[r2SCAN] BeMnS2 [I-42d], at p = 3 GPa: total magnetic moment per atom = 0.00 μB/atom
[PBEsol] MgHgZn2Te4 [Amm2]: formation energy from the elements = -0.43 eV per atom
[HSE06] Sr2CoB2O6 [C2/m], +3% biaxial strain in the (001) plane: highest spin moment of any atom = 2.750 μB
[vdW-DF-cx] Cu2InGa4 [C2/m], +3% biaxial strain in the (100) plane, other dimensions held: density of states N(E) averaged over approximately EF ± 0.2 eV = 0.342 states/eV per atom
[LDA (VWN)] LiTaPtZn [F-43m]: directional harmonic mean hole mass ⟨1/mh*⟩⁻¹ = 0.294 m0
[r2SCAN] vanadium disulfide (VS2) [Pa-3], spin-parallel state: highest spin moment of any atom = 2.280 μB
[vdW-DF-C09] SbAs3Te6 [P2_1/m], under biaxial strain of +3.6% in the (001) plane: theoretical lowest direct band-gap energy E_dir = 0.408 eV
[PBEsol] Zr3Mo2C2N3 [R3m], at 5 GPa: theoretical energy band gap = 0.00 eV
[LDA] ordered Sr2CaSn0.5Ge0.5Se4 [C2/m], strained +3.6% in shear between [001] and [010]: theoretical energy band gap = 1.67 eV
[HSE06] NbCo2 [P6_3/mmc], (0001) in-plane biaxial strain of +1.6%, no out-of-plane cell relaxation: theoretical energy band gap = 0.00 eV; vs measured: unstrained NbCo2 (MgCu2 type, Fd-3m): band gap = 0 eV (a metal, no gap)
[PBEsol] TaCo4Cu [F-43m]: atomic volume = 11.5 Å^3/atom
[PBEsol] CsKReBr6 [F-43m] (remark: not the ground state; doubtful): highest spin moment of any atom = 1.834 μB
[PBEsol] Ti3Ni4Ge2Si2 [Immm]: density of states N(E) averaged over approximately EF ± 0.4 eV = 0.559 states/eV per atom
[WC] Fe2SnSi [P4/mmm] (remark: doubtful: it includes the strain energy of another functional's geometry): formation energy from the elements = -0.10 eV per atom
[PBEsol] Mg3Pd4Al2 [P-3m1]: formation energy from the elements = -0.72 eV per atom
[HSE06] Au4Cu3Zn [I4/mmm]: atomic volume = 15.0 Å^3/atom
[HSE06] AgSeO3 [P2_1/m], in the AgTeO3 lattice: theoretical energy band gap = 1.59 eV
[r2SCAN] chalcopyrite CuBSe2: theoretical lowest direct band-gap energy E_dir = 1.719 eV
[PBEsol] Zn2RhAl3 [R-3m], at 10 GPa: atomic volume = 14.2 Å^3/atom
[PBEsol] ordered Hf0.5Zr0.25Ti0.25O2 [P-42m], under biaxial strain of -1% in the (001) plane: lowest zone-center optical phonon frequency (negative if imaginary) = 100.7 cm^-1, average high-frequency dielectric constant = 5.656, zero-frequency electronic refractive index (directional average) = 2.378, ne − no = -0.003
[PBEsol] ordered Sr0.5Ca0.5O [P-3m1]: c13 = 32.92 GPa, c33 = 271.9 GPa, c44 = 36.55 GPa, VRH Poisson's ratio = 0.276, aggregate compressional wave velocity VP = 6.164 km s⁻¹, polycrystalline transverse sound velocity = 3.428 km s⁻¹
[mBJ] Ge3Cl8 [F-43c], at p = 4 GPa: theoretical energy band gap = 4.76 eV
[optPBE-vdW] In2SnP [P6_3/mmc]: atomic volume = 26.0 Å^3/atom
[LDA] Fe3Zn [Immm] (remark: doubtful: it includes the strain energy of another functional's geometry): formation energy from the elements = 0.07 eV per atom
[PBEsol] Hf2Zr2CN3 [P3m1], at p = 3 GPa: theoretical energy band gap = 0.00 eV
[HSEsol] NbS [P-6m2], -2% biaxial strain in the (10-10) plane: atomic volume = 14.6 Å^3/atom; vs measured: unstrained NbS (P-6m2): volume = 15.55 Å³/atom (diffraction)
[PET-MAD-S 1.6 (machine-learned potential)] Zr4RuAlC2 [P-6m2]: lowest zone-center optical phonon frequency (negative if imaginary) = 59.31 cm^-1
[PBEsol] Sc4SbS3 [Pmm2]: density of states N(E) averaged over approximately EF ± 0.2 eV = 0.526 states/eV per atom, VRH shear modulus G = 56.57 GPa, VRH Young's modulus = 141.0 GPa, VRH Poisson's ratio = 0.246, aggregate compressional wave velocity VP = 6.276 km s⁻¹, polycrystalline transverse sound velocity = 3.640 km s⁻¹
[PBEsol] Pb2Si7C [R3m], in the Sn2Si7C lattice: density of states N(E) averaged over approximately EF ± 0.2 eV = 0.137 states/eV per atom
[r2SCAN] ordered Mg0.5Hg0.5S0.25Se0.75 [R3m]: volumetric mass density = 5.532 g/cm^3, mean nearest-neighbour (NN) spacing = 2.568 Å, unit-cell edge length a = 4.243 Å, c = 41.51 Å, average nearest-neighbor distance at the 4-coordinate Mg site = 2.545 Å
[PET-OMat-S (machine-learned potential)] KTlZn2P2 [P-3m1]: c44 = 15.61 GPa, VRH Poisson's ratio = 0.236, aggregate compressional wave velocity VP = 3.770 km s⁻¹, polycrystalline transverse sound velocity = 2.216 km s⁻¹, θD from the mean sound velocity = 251.0 K
[r²SCAN+D3(BJ)] HfVSn2S8 [P3m1], under biaxial strain of +0.5% in the (0001) plane: total magnetic moment per atom = 0.08 μB/atom